Calculated properties

Q: What does GGA-PBEsol give for ordered Ni2Ge0.75Si0.25 [Imm2] (at p = 12 GPa)?
A: The theoretical electronic band gap is 0.00 eV.

Q: What does HSE06@PBE give for Si2GeO6 [C2] (-1% uniaxial strain along [010])?
A: The theoretical minimum direct band gap is 6.771 eV.

Task: estimate the GGA-PBEsol result for ScLaO3 [R-3c] (with the lattice vectors of LaAlO3).
Answer: low-frequency dielectric constant 50.8
When unstrained ScLaO3 (Pnma) is measured, the static permittivity is 30 (298 K).

Q: What does PET-OMAD-S (machine-learned potential) give for HgCd2Se3 [P3m1]?
A: The compression modulus is 51 GPa.

Q: What does GGA-PBE give for ordered ZnSn0.5Ge0.5O3 [R3] (under biaxial strain of +3% in the (10-10) plane)?
A: The volume is 11.2 A^3/atom.

Task: estimate the r²SCAN result for cubic Laves phase Os2Th.
Answer: near-Fermi-level density of states (DOS, window half-width ≈ 0.2 eV) 0.810 states/eV per atom, Hill shear modulus 27.60 GPa, Hill Young's modulus E_H 79.52 GPa, elastic stiffness coefficient c11 260.7 GPa, elastic stiffness coefficient c12 204.1 GPa and elastic stiffness coefficient c44 27.15 GPa

Q: What does PET-OMat-S (machine-learned potential) give for CaF2 [Fm-3m]?
A: The volume is 14.0 A^3/atom.
Experiment gives it a volume of 13.59 Å³/atom (298 K, diffraction).

Q: What does SevenNet-l3i5 (machine-learned potential) give for ordered Al0.75Sc0.25N [P-43m]?
A: The volume is 11.6 A^3/atom.

Task: estimate the SevenNet-l3i5 (machine-learned potential) result for ZrSi [Fm-3m].
Answer: Hill shear modulus 39.71 GPa, Hill Young's modulus E_H 108.3 GPa, elastic stiffness coefficient c11 290.5 GPa, elastic stiffness coefficient c12 52.95 GPa and elastic stiffness coefficient c44 14.92 GPa

Task: estimate the HSE06@PBE result for GeSi5 [I-4m2] (under biaxial strain of -1.5% in the (001) plane).
Answer: theoretical electronic band gap 0.98 eV

Task: estimate the GGA-PBE result for AgNi2Pt6Fe3 [C2/m] (under biaxial strain of -2.4% in the (010) plane).
Answer: near-Fermi-level density of states (DOS, window half-width ≈ 0.4 eV) 0.900 states/eV per atom, spin polarization near E_F -49.66 %, maximum local spin moment 3.171 μ_B, total energy per atom referenced to zero strain 18.66 meV per atom and average of the two in-plane principal stresses (tension taken as positive) -8.560 GPa

Task: estimate the GGA-PBEsol result for ZrWSe2Te2 [P3m1].
Answer: near-Fermi-level density of states (DOS, window half-width ≈ 0.2 eV) 0.351 states/eV per atom

Task: estimate the MS2 result for FeCaOS [Cmc21] (under biaxial strain of -1.5% in the (001) plane).
Answer: total magnetic moment per atom 0.00 μ_B/atom

Task: estimate the GGA-PBE result for a 2D sheet of NiTa2Se5.
Answer: work function φ 4.97 eV

Q: What does HSE give for SnKSb [P63mc]?
A: The theoretical electronic band gap is 0.66 eV.
As measured, SnKSb (P63mc) has an optical gap of 0.54 eV (from a Tauc plot for an indirect gap, at an unstated temperature, by diffuse reflectance).

Q: What does GGA-PBEsol give for Hf3Ca3Ge2C2 [P-4m2]?
A: The near-Fermi-level density of states (DOS, window half-width ≈ 0.2 eV) is 0.475 states/eV per atom.

Q: What does PET-MAD-S 1.6 (machine-learned potential) give for ordered LiIn0.5Al0.5Se2 [I-4] (remark: without LO-TO splitting)?
A: The highest phonon wavenumber at q = 0 (without LO–TO splitting) is 361 cm⁻¹.

Task: estimate the GGA-PBE result for a 2D sheet of PtS2.
Answer: ionization potential (IP) 6.37 eV

Task: estimate the GGA-PBE result for CoTiLa2S6 [Fm-3m].
Answer: near-Fermi-level density of states (DOS, window half-width ≈ 0.2 eV) 0.222 states/eV per atom, spin polarization near E_F 46.26 % and maximum local spin moment 0.584 μ_B

Q: What does GGA-PBE give for MnCrC2 [Amm2]?
A: The near-Fermi-level density of states (DOS, window half-width ≈ 0.2 eV) is 0.473 states/eV per atom and the average Fermi velocity is 3.609 10⁵ m/s.

Task: estimate the r2SCAN+D3(BJ) result for ordered In0.75Ga0.25Te0.5Se0.5 [P3m1].
Answer: ΔH_f -0.50 eV atom⁻¹

Q: What does GGA-PBE give for Au2MnBa [P4/mmm] ((110) biaxial strain, ε_∥ = +1%, ε_⊥ = 0)?
A: The near-Fermi-level density of states (DOS, window half-width ≈ 0.2 eV) is 0.658 states/eV per atom, the average Fermi velocity is 4.901 10⁵ m/s, the spin polarization near E_F is -42.38 % and the maximum local spin moment is 4.216 μ_B.

Task: estimate the HSE06+D3(BJ) result for wurtzite CuCl [P63mc].
Answer: theoretical minimum direct band gap 2.438 eV
In the lab, CuCl (sphalerite, F-43m) shows a band gap of 3.4 eV (4.2 K, direct).

Q: What does GGA-PBE give for Fe2HfSi2 [Pbcm]?
A: The longest Hf bond length in the first coordination shell is 3.336 Å.